Computed values

Q: What does r2SCAN give for the (100) surface of Pd-Au-Ag compound PdAuAg$_4$ in C2/m, No. 12 (film thickness 4.3 Å) (remark: doubtful)?
A: The workfunction is 4.24 eV.

Task: estimate the r2SCAN result for the (101) surface of Ti3FeRh2 in P4/mmm (11.2 Å film).
Answer: workfunction 3.52 eV

Q: What does HISS give for the (010) surface of Co-Cu-Al compound CoCu$_2$Al$_4$ in Cm, No. 8 (film thickness 5.5 Å) (remark: doubtful)?
A: The workfunction is 4.15 eV.

Q: What does r2SCAN give for the (110) surface of Ti-W compound TiW$_2$ in I4/mmm, No. 139 (film thickness 11.1 Å)?
A: The workfunction is 4.79 eV.

Q: What does optB88-vdW give for the (100) surface of Sc-Au-Ag compound ScAuAg in P4/nmm, No. 129 (film thickness 8.8 Å)?
A: The workfunction is 4.10 eV.

Q: What does WC give for the (100) surface of zirconium titanium silicide ZrTiSi in P4/nmm, No. 129 (film thickness 9.4 Å)?
A: The workfunction is 3.30 eV.

Q: What does rev-vdW-DF2 give for the (100) surface of Ag2CuSbSe4 in I-42m (5.7 Å film)?
A: The workfunction is 5.01 eV.

In experiments on Nb (Im-3m), the work function is 4.08 eV ((111) face).
Q: What does r2SCAN+SOC give for the (111) surface of Nb in Fd$\bar{3}$m, No. 227 (film thickness 6.6 Å)?
A: The workfunction is 4.41 eV.

Task: estimate the mBEEF result for the (100) surface of strontium magnesium palladium silicide SrMgPdSi$_2$ in I$\bar{4}$m2, No. 119 (film thickness 6.3 Å).
Answer: workfunction 3.77 eV

Q: What does HSE06 give for the (001) surface of Y-Zn-Sn compound Y$_2$ZnSn in P2$_1$/m, No. 11 (film thickness 7.9 Å)?
A: The workfunction is 2.66 eV.

Task: estimate the HSE12s result for a (111) film of La6CSb2 (about 12 Å thick (on the ordered crystal's own axes), with Y for the outermost La).
Answer: workfunction 3.52 eV

Task: estimate the optB86b-vdW result for a slab cut parallel to the (100) plane of Sc-Pt-Zn compound Sc$_2$Pt$_5$Zn (roughly 8 angstroms thick, using the ordered phase's crystallographic axes, outermost platinum atoms replaced by iridium).
Answer: workfunction 4.26 eV

Q: What does r2SCAN+SOC give for the (110) surface of Nb-Au compound Nb$_3$Au in P4/mmm, No. 123 (film thickness 7.1 Å)?
A: The workfunction is 4.42 eV.

Task: estimate the LDA result for the (10$\bar{1}$0) surface of yttrium manganese aluminum silicide Y$_3$MnAl$_3$Si$_2$ in P$\bar{6}$2m, No. 189 (film thickness 17.7 Å) (remark: not the ground state).
Answer: workfunction 2.93 eV

Task: estimate the BEEF-vdW result for the (100) surface of V5Ru2 in C2/m (13.9 Å film).
Answer: workfunction 4.11 eV

Q: What does r2SCAN give for the (010) surface of Ge1 Ni1 Pd1 Si1 in Pmc2$_1$, No. 26 (film thickness 17.8 Å)?
A: The workfunction is 4.28 eV.